{"formula": "NaCrSe2", "sg": "C2/m", "case": "at 2 GPa", "experiment": "NaCrSe2 (R-3m) at ambient pressure: saturation moment per atom 0.75 μB (single crystal, in a saturating field, 2 K, SQUID magnetometry)", "xc": "PBEsol", "remark": "not the ground state", "magnetic moment per atom [Bohr magnetons per atom]": 0.00}
{"formula": "ZrSSe", "sg": "P3m1", "experiment": "ZrSSe (alloy, P-3m1): band gap 1.32 eV (optical absorption)", "xc": "GW (G₀W₀@LDA)", "calculated bandgap energy [eV]": 0.90}
{"formula": "LaThW2B8", "sg": "Amm2", "case": "+0.75% biaxial strain in the (001) plane", "xc": "r²SCAN+D3(BJ)-ATM+SOC", "average DOS within approximately ±0.4 eV of the Fermi level [states/eV per atom]": 0.239, "strain energy [meV per atom]": 2.032, "⟨σ∥⟩ (tension positive) [GPa]": 3.625}
{"formula": "Fe2HF", "sg": "P-4m2", "case": "at 6 GPa", "xc": "PBE", "average DOS within approximately ±0.2 eV of the Fermi level [states/eV per atom]": 0.688, "average Fermi velocity [10⁵ m/s]": 2.477, "spin polarisation in the vicinity of the Fermi level [%]": -78.41}
{"formula": "TiIrPd2Si4", "sg": "Pm", "case": "biaxial ε∥ = -2%, (001) plane", "xc": "r²SCAN", "calculated bandgap energy [eV]": 0.00}
{"formula": "MnP-type PdSi", "sg": "Pnma", "case": "+1.5% biaxial strain in the (001) plane", "experiment": "unstrained PdSi (B31, Pnma): band gap 0 eV (a metal, no gap)", "xc": "r²SCAN", "calculated bandgap energy [eV]": 0.00}
{"formula": "ScSn2NbO6", "sg": "Amm2", "xc": "PBE", "incompressibility [GPa]": 81}
{"formula": "Sc2InN3", "sg": "P-3m1", "xc": "mBJ", "calculated bandgap energy [eV]": 1.97}
{"formula": "Hf2TiCN2", "sg": "P3m1", "xc": "SevenNet-l3i5 (machine-learned potential)", "min. optical phonon freq. at Γ (imag. as negative) [cm-1]": 91.70}
{"formula": "ordered Rb0.5K0.5AlCl4", "sg": "Cmmm", "xc": "r²SCAN+rVV10", "E_f [eV/atom]": -1.93}
{"formula": "La2TiN2S2", "sg": "P-6m2", "xc": "PET-MAD-S 1.6 (machine-learned potential)", "C44 [GPa]": 9.38, "isotropic Poisson ratio (VRH)": 0.374}
{"formula": "Sr2MnO4", "sg": "I4/mmm", "experiment": "volume 12.80 Å³/atom (diffraction)", "xc": "PBEsol", "remark": "not the ground state", "average volume per atom [A^3/atom]": 12.6}
{"formula": "Nb3Cr2N5", "sg": "C2/m", "xc": "HSE06", "magnetic moment per atom [Bohr magnetons per atom]": 0.50}
{"formula": "Ba2ZrTiO6", "sg": "P4/mmm", "case": "+1% biaxial strain in the (100) plane, other dimensions held", "xc": "PET-MAD-S 1.6 (machine-learned potential)", "min. optical phonon freq. at Γ (imag. as negative) [cm-1]": -312.5}
{"formula": "FePtP", "sg": "P-62m", "xc": "PBE", "E_f [eV/atom]": -0.19}
{"formula": "YHg", "sg": "Pm-3m", "case": "+2% (001) biaxial strain, out-of-plane dimension fixed", "xc": "PET-OMat-S (machine-learned potential)", "remark": "without LO-TO splitting", "highest Γ-point phonon frequency [cm-1]": 80}
{"formula": "GaB4N3P2", "sg": "R3m", "xc": "PET-OMAD-S (machine-learned potential)", "min. optical phonon freq. at Γ (imag. as negative) [cm-1]": 114.7}
{"formula": "wurtzite cadmium oxide", "experiment": "CdO (Fm-3m): smallest direct gap 2.2 eV", "xc": "HSE06", "calculated direct band gap [eV]": 1.086}
{"formula": "TiVSi4", "sg": "Amm2", "case": "biaxial ε∥ = +2.4%, (001) plane", "xc": "PET-MAD-S 1.6 (machine-learned potential)", "strain energy [meV per atom]": 17.17, "⟨σ∥⟩ (tension positive) [GPa]": 8.275}
{"formula": "ordered Mg0.5Zn0.5Se", "sg": "R-3m", "case": "[0001] axis strained uniaxially by -1%", "xc": "PBE", "average volume per atom [A^3/atom]": 20.0}
{"formula": "Cu3PBi", "sg": "P-6m2", "xc": "PBEsol", "density ρ [g/cc]": 7.366, "⟨dNN⟩ [Å]": 2.283, "cell length a [Å]": 4.096, "unit-cell edge length c [Å]": 6.681, "average Bi-site bond length (6 nearest neighbors) [Å]": 2.656}
{"formula": "MnCoBi", "sg": "Pnma", "xc": "PBEsol", "average volume per atom [A^3/atom]": 16.8}
{"formula": "RhO2 (rhodium dioxide)", "case": "two-dimensional (2D) nanosheet, +2% equibiaxial in-plane strain", "xc": "PBE", "min. optical phonon freq. at Γ (imag. as negative) [cm-1]": 425.1}
{"formula": "ordered Hf0.75Zr0.25O2", "sg": "P-42m", "case": "[001] axis strained uniaxially by +2%", "xc": "LDA", "strain energy [meV per atom]": 4.126, "uniaxial stress σ (positive in tension) [GPa]": 6.431}
{"formula": "ordered SnSe0.5Te0.5", "sg": "R-3m", "xc": "PBEsol", "modulus of rigidity (Hill average) [GPa]": 31.07, "Young's modulus E in the Hill approximation [GPa]": 77.51, "C11 [GPa]": 91.66, "C12 [GPa]": 24.13, "C13 [GPa]": 39.05, "C33 [GPa]": 72.58}
{"formula": "CoPt2Ni", "sg": "Cmmm", "xc": "PET-OMat-S (machine-learned potential)", "modulus of rigidity (Hill average) [GPa]": 93.64, "Young's modulus E in the Hill approximation [GPa]": 239.7, "isotropic Poisson ratio (VRH)": 0.280, "longitudinal sound velocity vl (polycrystalline) [km/s]": 4.409, "shear sound speed (polycrystalline) [km/s]": 2.437, "Debye temperature ΘD from the average sound velocity [K]": 340.6}
{"formula": "ordered SrHf0.5Ti0.5O3", "sg": "I4/m", "case": "biaxial ε∥ = -1.5%, (001) plane", "xc": "PBEsol", "cell length a [Å]": 5.527, "unit-cell edge length c [Å]": 8.145, "density ρ [g/cc]": 6.642, "⟨dNN⟩ [Å]": 2.085, "d_min(O–first shell) [Å]": 1.937, "largest O–ligand distance in the first coordination shell [Å]": 2.081}
{"formula": "Hf2PtNiGe2", "sg": "P-4m2", "case": "biaxial ε∥ = +1%, (001) plane", "xc": "r²SCAN0", "calculated direct band gap [eV]": 1.706}
{"formula": "monoclinic HfO2", "sg": "P21/c", "case": "at 3 GPa", "experiment": "HfO2 (monoclinic, P21/c) at ambient pressure: band gap 5.8 eV", "xc": "HSE06@PBE", "calculated bandgap energy [eV]": 5.97}
{"formula": "CeB6 (cerium hexaboride)", "sg": "Pm-3m", "xc": "r²SCAN", "remark": "doubtful", "average DOS within approximately ±0.2 eV of the Fermi level [states/eV per atom]": 0.733, "spin polarisation in the vicinity of the Fermi level [%]": 76.89}
{"formula": "RuAsP", "sg": "Pmn21", "xc": "PBEsol", "incompressibility [GPa]": 187}
{"formula": "Fe3NiP4", "sg": "Pm", "case": "+1.5% uniaxial strain along [100]", "xc": "PET-OMAD-S (machine-learned potential)", "strain energy [meV per atom]": 2.386, "uniaxial stress σ (positive in tension) [GPa]": 4.486}